DFT results

Q: What does PW91 give for TiWO₅ (titanium tungsten oxide) (#38) (remark: doubtful: it includes the strain energy of another functional's geometry)?
A: The formation energy is -2.63 eV per atom.

Task: estimate the LDA result for GeZnSeTe (#187) (remark: doubtful).
Answer: density of states N(E) averaged over approximately E_F ± 0.2 eV 0.148 states/eV per atom

Task: estimate the LDA result for the Ni-Cu-In compound Ni₃CuIn₂ (#187).
Answer: cell volume per atom 13.3 Å³ per atom

Q: What does GGA-PBE give for MnRhCd2 (Fm-3m) (at 1.5 GPa)?
A: The theoretical band gap E_g is 0.00 eV.

Task: estimate the SevenNet-l3i5 (machine-learned potential) result for rock-salt cadmium(II) telluride.
Answer: cell volume per atom 28.8 Å³ per atom
Measurements on CdTe (F-43m) find a volume of 34.01 Å³/atom (diffraction).

Task: estimate the GGA-PBEsol result for TaNbS₅ (tantalum niobium sulfide) (#10) (remark: doubtful).
Answer: hole effective mass m_h* harmonically averaged over directions 0.864 m_0

Task: estimate the PET-OMat-S (machine-learned potential) result for GeSi₅N₈ (#82) (+1.5% isotropic strain within the (100) plane).
Answer: cell volume per atom 10.2 Å³ per atom

Task: estimate the PBEsol+D3 result for Suzuki phase MgLi₆F₈ (-1% isotropic strain within the (110) plane).
Answer: m_e* 0.73 m_0

Task: estimate the HSE06@PBE result for In₂Al₃P₅ (indium aluminum phosphide) (#44) (under biaxial strain of +2% in the (100) plane, other dimensions fixed).
Answer: theoretical smallest valence-to-conduction band gap at the same k-point 1.944 eV

Task: estimate the PET-OMAD-S (machine-learned potential) result for Ti₂SeS (#44) (-0.75% isotropic strain within the (100) plane).
Answer: cell volume per atom 15.3 Å³ per atom

Q: What does GGA-PBEsol give for B1 germanium carbide?
A: The cell volume per atom is 10.2 Å³ per atom.

Q: What does PET-OMAD-S (machine-learned potential) give for Cd₄Te₃Se (#215) (shear strain of +1.8% between the [001] and [110] directions)?
A: The E(ε) − E(0) is 0.631 meV/atom and the σ_shear is 0.343 GPa.

Task: estimate the GGA-PBEsol result for AsRuO₃ (#160) (-0.8% isotropic strain within the (0001) plane).
Answer: density of states N(E) averaged over approximately E_F ± 0.2 eV 0.616 states/eV per atom, E(ε) − E(0) 1.039 meV/atom and average in-plane normal stress (+ tensile, − compressive) -1.601 GPa

Task: estimate the revPBE result for Zn₂HgSeTe₂ (#156).
Answer: cell volume per atom 30.6 Å³ per atom

Task: estimate the PET-OMAD-S (machine-learned potential) result for CdZnS₂ (cadmium zinc sulfide) (#115).
Answer: G_H 24.42 GPa, polycrystalline Young's modulus (Hill) 65.37 GPa, stiffness matrix element C11 106.1 GPa, stiffness matrix element C12 35.79 GPa, stiffness matrix element C13 58.31 GPa and stiffness matrix element C33 89.87 GPa

Task: estimate the LDA result for In₃GaTe₄ (indium gallium telluride) (#97) (-3% isotropic strain within the (110) plane).
Answer: E(ε) − E(0) 13.93 meV/atom and average in-plane normal stress (+ tensile, − compressive) -2.755 GPa

Task: estimate the RPBE result for HgMnS₂ (mercury manganese sulfide) (#8) (-0.8% isotropic strain within the (001) plane).
Answer: maximum local spin moment 4.442 Bohr magnetons

Task: estimate the HSEsol result for diamond (carbon).
Answer: theoretical smallest valence-to-conduction band gap at the same k-point 6.983 eV
As measured, it has a smallest direct gap of 7.3 eV (diamond).

Task: estimate the r²SCAN result for lutetium sesquitelluride (#167).
Answer: volumetric mass density 7.186 g/cm^3, mean nearest-neighbour distance 3.003 Å, a-axis length 7.535 Å, lattice parameter c 20.66 Å and ⟨d⟩ from the Te site to its 4 NNs 3.026 Å
In the lab, Lu2Te3 (Fddd) shows a density of 7.8 g/cm³.

Task: estimate the GGA-PBE result for Co2Si (Fm-3m) (spins alternating (111) planes).
Answer: volumetric mass density 6.625 g/cm^3 and mean nearest-neighbour distance 2.282 Å
Experimentally, Co2Si (α (orthorhombic), Pnma) has a density of 7.42 g/cm³.

Q: What does r²SCAN give for LaZr₃Si₄ (lanthanum zirconium silicide) (#6) (-0.75% isotropic strain within the (001) plane)?
A: The longest Si bond length in the first coordination shell is 3.192 Å and the ε_⊥ (normal to the (001) plane) is 0.713 %.

Q: What does PET-OMat-S (machine-learned potential) give for VMoCl₆ (vanadium molybdenum chloride) (#162) (remark: doubtful: it includes the strain energy of another functional's geometry)?
A: The formation energy is -1.26 eV per atom.

Q: What does Stillinger-Weber (force field) give for wurtzite cadmium(II) selenide (Cmc2₁ starting structure)?
A: The cell volume per atom is 27.7 Å³ per atom.
Measurements on CdSe (P63mc) find a volume of 28.05 Å³/atom (diffraction).

Q: What does GFN1-xTB (tight binding) give for SnSi3CGe3 (Cm) (-1.5% biaxial strain in the (001) plane)?
A: The cell volume per atom is 20.2 Å³ per atom.